Simulation summary

Y3ZnGa2 (P-3m1), (10-10) surface, 12.9 Å film | LDA | computed bandgap: 0.00 eV
BiSbGe2O7 (C2) | r2SCAN | computed bandgap: 2.11 eV
CsCl-type CuPd | N12 | computed bandgap: 0.00 eV [observed: band gap = 0 eV (metallic, no gap)]
GaAlAsSb (Pmc21), (110) surface, 14.4 Å film | HSE06 | computed bandgap: 1.47 eV
trigonal Ag3Mg4Pd2(10-10) surface (P-3m1, #164), 3.9 Å film | HSE06 | computed bandgap: 0.00 eV
Hf2TiIrO8 (Cmm2), (100) surface, 10.0 Å film | HSE06 | computed bandgap: 0.00 eV
tetragonal Cu2MnS4Si (I-42m, #121) | HISS | computed bandgap: 2.83 eV
Fe7InN2 (Fm-3m) | HSE06 | computed bandgap: 0.00 eV
HfCrRuAl (F-43m) | HISS | computed bandgap: 0.89 eV
MnNiS2O8 (P-3m1) | HSE06 | computed bandgap: 4.95 eV
monoclinic HgSTe4Zn4 (Cm, #8) | r2SCAN0 | computed bandgap: 1.48 eV
Fe5Pt2Pd2Ni (P4mm), (110) surface, 7.5 Å film | HSE12 | computed bandgap: 0.00 eV
orthorhombic CsGaHg2Se4(100) surface (I222, #23), 13.3 Å film | HSE06 | computed bandgap: 2.70 eV
tetragonal BiCaIO2(100) surface (I4mm, #107), 9.9 Å film | HISS+SOC | computed bandgap: 1.19 eV
monoclinic HfPt2S3Se3 (Cm, #8), 2D form, 1 layer | HSE06+D3 | computed bandgap: 1.52 eV
monoclinic Ga6P5Sb(010) surface (Cm, #8), 17.6 Å film | HSE06 | computed bandgap: 0.95 eV